Zn2Cd3Te5 [I-4m2, #119] by PBEsol → calculated minimum direct band gap 0.781 eV [measured: Zn0.40Cd0.60Te (alloy, F-43m): band gap 1.84 eV (film, 4.5 K, exciton photoluminescence plus binding energy)]